DFT results

Within r2SCAN+U, MnGa2O4 in Fd-3m (remark: without LO-TO splitting) is found to have a highest optical phonon frequency at Γ of 705 cm-1.
Within r2SCAN+rVV10, BaZnBi2 in I4/mmm (remark: has imaginary modes; without LO-TO splitting) is found to have a highest optical phonon frequency at Γ of 165 cm-1.
YHfF7 in P21 was studied in DFT-r2SCAN (remark: without LO-TO splitting), where its highest optical phonon frequency at Γ equals 647 cm-1.
CuHPO₄ in R3̄, no. 148 was studied in DFT-r2SCAN (remark: without LO-TO splitting), where its highest optical phonon frequency at Γ equals 3342 cm-1.
Within DFT-r2SCAN, Ca₂MnN₃ in C2/c, no. 15 (remark: without LO-TO splitting) is found to have a highest optical phonon frequency at Γ of 936 cm-1.
Within DFT-r2SCAN, CaAgScSe₃ in P2₁/m, no. 11 (remark: without LO-TO splitting) is found to have a highest optical phonon frequency at Γ of 260 cm-1.
ordered Hf₀.₅Zr₀.₅O₂ in P2₁/c, no. 14 was studied in DFT-r2SCAN (remark: without LO-TO splitting), where its highest optical phonon frequency at Γ equals 790 cm-1.
Within DFT-r2SCAN, Al2GeO4F2 in Pnma (remark: without LO-TO splitting) is found to have a highest optical phonon frequency at Γ of 885 cm-1.
Within DFT-r2SCAN, CuScS₂ in Pnma, no. 62 (remark: without LO-TO splitting) is found to have a highest optical phonon frequency at Γ of 396 cm-1.
Within DFT-r2SCAN, BaBiNbO₆ in P3̄1c, no. 163 (remark: without LO-TO splitting) is found to have a highest optical phonon frequency at Γ of 689 cm-1.
Within r2SCAN+rVV10, Cs₅SiP₃ in Pnma, no. 62 (remark: without LO-TO splitting) is found to have a highest optical phonon frequency at Γ of 521 cm-1.
MnCo₆Al₅ in Cmmm, no. 65 was studied in DFT-r2SCAN (remark: without LO-TO splitting), where its highest optical phonon frequency at Γ equals 410 cm-1.
Within DFT-r2SCAN, Cu2BeSiS4 in I-42m (remark: without LO-TO splitting) is found to have a highest optical phonon frequency at Γ of 570 cm-1.
Within r2SCAN+rVV10, BaAgCuSe2 in Cmme (remark: has imaginary modes; without LO-TO splitting) is found to have a highest optical phonon frequency at Γ of 298 cm-1.
Within r2SCAN+rVV10, beta-KBiSe₂ (remark: without LO-TO splitting) is found to have a highest optical phonon frequency at Γ of 161 cm-1.
Sr₂VWO₆ in C2/m, no. 12 was studied in r2SCAN+U (remark: without LO-TO splitting), where its highest optical phonon frequency at Γ equals 778 cm-1.
Within DFT-r2SCAN, high-temperature clinoenstatite (MgSiO₃) in C2/c, no. 15 (remark: without LO-TO splitting) is found to have a highest optical phonon frequency at Γ of 1077 cm-1. Measurements on MgSiO3 (R-3) find a highest zone-centre phonon of 802 cm⁻¹ (powder, 293 K, Raman spectroscopy).
Within DFT-r2SCAN, β-K2SO4-type Tl₂SeO₄ (remark: without LO-TO splitting) is found to have a highest optical phonon frequency at Γ of 860 cm-1.
MnWO₃F₂ in Cmcm, no. 63 was studied in r2SCAN+U (remark: without LO-TO splitting), where its highest optical phonon frequency at Γ equals 986 cm-1.
As₂P in C2/m, no. 12 was studied in r2SCAN+rVV10 (remark: without LO-TO splitting), where its highest optical phonon frequency at Γ equals 394 cm-1.
NiGa₅ in I4/mcm, no. 140 was studied in DFT-r2SCAN (remark: without LO-TO splitting), where its highest optical phonon frequency at Γ equals 271 cm-1.
Ag₅Mg₃F₁₂ in P6̄2m, no. 189 was studied in DFT-r2SCAN (remark: without LO-TO splitting), where its highest optical phonon frequency at Γ equals 441 cm-1.
Within r2SCAN+rVV10, 1T-Ta2CS2 in P-3m1 (remark: without LO-TO splitting) is found to have a highest optical phonon frequency at Γ of 600 cm-1.
Within r2SCAN+U, CuNiFeF₆ in P4₂nm, no. 102 (remark: without LO-TO splitting) is found to have a highest optical phonon frequency at Γ of 514 cm-1.
Within r2SCAN+rVV10, Ba₂BiInSe₅ in Cmc2₁, no. 36 (remark: without LO-TO splitting) is found to have a highest optical phonon frequency at Γ of 237 cm-1.
Ruddlesden-Popper Ba2PbO4 in I4/mmm was studied in DFT-r2SCAN (remark: has imaginary modes; without LO-TO splitting), where its highest optical phonon frequency at Γ equals 557 cm-1.
Cd3(BO3)2 in Pnnm was studied in DFT-r2SCAN (remark: without LO-TO splitting), where its highest optical phonon frequency at Γ equals 1252 cm-1.
Within DFT-r2SCAN, BaPtAsO6 in P312 (remark: without LO-TO splitting) is found to have a highest optical phonon frequency at Γ of 697 cm-1.
Within DFT-r2SCAN, Ba₂Zn₃As₂O₂ in I4/mmm, no. 139 (remark: without LO-TO splitting) is found to have a highest optical phonon frequency at Γ of 405 cm-1.
Ag₂MnGeS₄ in I4̄, no. 82 was studied in DFT-r2SCAN (remark: without LO-TO splitting), where its highest optical phonon frequency at Γ equals 368 cm-1.
Within r2SCAN+rVV10, NbS2Br2 in C2/m (remark: without LO-TO splitting) is found to have a highest optical phonon frequency at Γ of 595 cm-1.
LiCaAlN₂ in P2₁/c, no. 14 was studied in DFT-r2SCAN (remark: without LO-TO splitting), where its highest optical phonon frequency at Γ equals 706 cm-1.